Formula & Symmetry & Case & measured & Theory & Result \\
\hline
AgCd$_2$AlSe$_4$ & I$\bar{4}$2m & - & - & r2SCAN+rVV10 & formation energy -0.72 eV/atom \\
Pm$_3$S$_4$ & I$\bar{4}$3d & - & - & r2SCAN+rVV10 & volume 21.9 Å³/atom \\
Li2Si2O5 & Imm2 & temperature: 300 & - & r2SCAN meta-GGA & lattice thermal conductivity along c at 300 K by the Boltzmann equation in r2SCAN 10.29 W/(m K) \\
Sc2Pt6Zn11 & R-3m & - & - & r2SCAN meta-GGA & net magnetic moment 0.00 μB/atom \\
ordered Hf$_{0.5}$Ti$_{0.5}$O$_2$ & P2$_1$/c & - & Hf0.5Ti0.5O2 (columbite-type (alpha-PbO2), disordered cations, Pbcn): bulk modulus = 147 GPa (ceramic, 300 K, high-pressure x-ray diffraction) & r2SCAN meta-GGA & bulk modulus 227 GPa \\
Sr$_8$Ni$_7$H$_{24}$ & Pm$\bar{3}$m & - & - & r2SCAN, from the optical spectrum & plasma energy of the free electrons 3.47 eV \\
ordered CdSb$_{0.5}$As$_{0.5}$ & Pca2$_1$ & - & - & perturbation theory (r2SCAN) & electronic permittivity, as AMSET was given it 19.6 \\
(SF3)(BF4) & Cmc21 & - & - & the Bethe-Salpeter equation for an X-ray absorption spectrum (on r2SCAN's bands) & cross-section at the first peak of the S K edge by the Bethe-Salpeter equation 1.48 Mb \\
PON (phosphorus oxynitride) & Pca2$_1$ & - & - & r2SCAN meta-GGA & net magnetic moment 0.00 μB/atom \\
CeN & P63mc & - & - & HSE06 hybrid DFT & calculated least direct gap 1.35 eV \\
In$_2$AlSb$_3$ & I$\bar{4}$m2 & - & - & r2SCAN+rVV10 & lattice thermal conductivity along a at 300 K by the Boltzmann equation in r2SCAN 13.58 W/(m K); lattice thermal conductivity along b at 300 K by the Boltzmann equation in r2SCAN 13.58 W/(m K); lattice thermal conductivity along c at 300 K by the Boltzmann equation in r2SCAN 7.91 W/(m K); free path beyond which half of the heat is carried at 300 K by the Boltzmann equation in r2SCAN 239.9 nm; mean lattice thermal conductivity with one isotope of each element at 300 K by the Boltzmann equation in r2SCAN 11.76 W/(m K); share of the heat-carrying phonons' scattering that is by four-phonon collisions at 300 K by the Boltzmann equation in r2SCAN 20.0 % \\
Ca$_2$Pt$_3$O$_8$ & R$\bar{3}$m & - & - & DD-r2SCANH with spin-orbit coupling & calculated band gap 3.41 eV \\
CaZn$_3$O$_4$ & Pmn2$_1$ & - & - & HSE06 hybrid DFT & calculated least direct gap 3.22 eV \\
KMnCrO$_4$F & Pna2$_1$ & - & - & r2SCAN meta-GGA & shear modulus 26 GPa; Young's modulus 63 GPa \\
cubic Sc2O3 & Ia-3 & gap: HSE06, wavelength: 589, thickness: 500 & refractive index = 1.88 (at 550 nm) & an independent-particle absorption spectrum (r2SCAN, shifted to HSE06's gap) & calculated height of the onset of absorption above the band gap 0.56 eV; refractive index at 589 nm 2.01; birefringence at 589 nm 0.000 \\
LaCrS$_3$ & Pnma & - & - & r2SCAN meta-GGA & largest atomic moment 2.72 μB; magnetisation 0.00 T; lead of parallel spins over the best other order -4 meV per magnetic atom \\
(11$\bar{2}$2)-oriented CsAgSe surface & P6$_3$/mmc & - & - & r2SCAN+rVV10 & surface energy 0.40 J/m2 \\
HfWRe$_2$N$_6$ & Cmcm & - & - & r2SCAN meta-GGA & lattice thermal conductivity in its best direction at 300 K by the Boltzmann equation in r2SCAN 45.86 W/(m K) \\
TaVCS$_2$ & Pnma & - & - & r2SCAN meta-GGA & root-mean-square Fermi velocity 2.98 10⁵ m/s; plasma frequency along a 1.76 eV; plasma frequency along b 2.68 eV; plasma frequency along c 0.43 eV \\
ZnAlSbTe & Pmn2$_1$ & wavelength: 248 & - & HSE06 with independent particles, at long wavelengths & long-wave refractive index by independent particles on HSE06's bands 2.86; long-wave birefringence by independent particles on HSE06's bands 0.022 \\
MgCd$_4$Ge$_2$Te$_4$Se$_3$ & P3m1 & - & - & DD-RSH-CAM with spin-orbit coupling & calculated band gap 1.30 eV \\
SrAu2Sn2 & P4/nmm & (113) surface & - & r2SCAN meta-GGA & surface energy 0.69 J/m2 \\
Ba$_3$Y$_4$O$_9$ & P6$_3$22 & - & - & a fit to the RPA's screening (on r2SCAN's bands) & inverse range of the screening 1.35 Å⁻¹ \\
Ag2CdGeS4 & Pmn21 & - & - & r2SCAN, without spin-orbit coupling, over all directions & mean electron effective mass 0.18 m_e \\